crystal & space group & case & theory & remark & result & lab value \\
\hline
BeCdSn$_{2}$As$_{4}$ & I-42m, No. 121 & neutral vacant Sn site (VSn), 32-atom cell, μ$_{i}$ = μ$_{i}$(pure element) & vdW-DF3-opt2 & doubtful: it includes the strain energy of another functional's geometry & formation energy 3.49 eV & - \\
(100) CaPt$_{3}$Si surface & I4mm, No. 107 & 8.0 Å slab & GGA-PBEsol & doubtful & density of states within about 0.2 eV of the Fermi level 0.374 states/eV per atom & - \\
Fe$_{2}$Co$_{2}$Ge & - & thin (0001)-oriented layer, ~12 Å thick, indexed on the ordered crystal's axes, outermost Fe replaced by Ni & GGA-PBEsol & - & density of states within about 0.2 eV of the Fermi level 0.929 states/eV per atom; spin polarisation near the Fermi level -36.72 %; largest spin moment on one atom 2.425 μB & - \\
(001) Mg$_{5}$Pt$_{6}$Al surface & Immm, No. 71 & 18.7 Å slab & HSE06 & - & work function 4.09 eV & - \\
Ta$_{5}$TiIn$_{2}$ & I4/mmm, No. 139 & - & HISS & - & calculated band gap 0.00 eV & - \\
Zr2SnSiTe2 & P-4m2 & neutral Zr vacancy, 24-atom cell & r²SCAN & - & calculated gap between filled and empty levels 0.000 eV & - \\
HfAuIn & Cmcm, No. 63 & - & rev-vdW-DF2 & - & density of states within about 0.2 eV of the Fermi level 0.395 states/eV per atom & - \\
(0001) Ti$_{3}$W$_{4}$ surface & R-3m, No. 166 & 12.7 Å slab & HSE12s & - & calculated band gap 0.00 eV & - \\
Hf$_{2}$Zr$_{2}$N$_{3}$ & Cm, No. 8 & - & HSE06 & doubtful: this method may have relaxed the cell to another structure than the given one & density of states within about 0.4 eV of the Fermi level 0.351 states/eV per atom & - \\
Sc$_{2}$VPt$_{9}$ & P4/mmm, No. 123 & - & PBEsol+DMFT & - & largest lasting moment of a d shell in the paramagnet 0.720 μB; largest instantaneous moment of a d shell 1.988 μB & - \\
ZrNi$_{2}$Si$_{2}$ & Fmmm, No. 69 & - & r²SCAN & - & volume 13.6 Å³ per atom & ZrNi2Si2 (I4/mmm): volume = 13.61 Å³/atom (diffraction) \\
ordered In$_{0.5}$Al$_{0.5}$As$_{0.375}$Sb$_{0.625}$ & Cm, No. 8 & neutral vacant Al site (VAl) (next to 2 As and 2 Sb), 32-atom cell, μ$_{i}$ = μ$_{i}$(pure element) & LDA & - & formation energy 2.76 eV & - \\
Mg$_{4}$CuZn & I422, No. 97 & - & GGA-PBEsol & - & calculated band gap 0.00 eV & - \\
(10-10) Sc$_{4}$RhPd$_{2}$Ag surface & R-3m, No. 166 & 4.0 Å slab & HSE06 & - & calculated band gap 0.00 eV & - \\
Ba$_{3}$As$_{2}$Bi & P-62m, No. 189 & - & PET-OMAD-S (machine-learned potential) & - & shear modulus (Hill average) 14.18 GPa; Young's modulus (Hill average) 36.80 GPa; elastic constant C11 49.10 GPa; elastic constant C12 25.69 GPa; elastic constant C13 18.58 GPa; elastic constant C33 49.79 GPa & - \\
Ag2SiSeTe2 & Cmc21 & (010) surface, 7.4 Å film & HISS & - & ionization potential 5.99 eV & - \\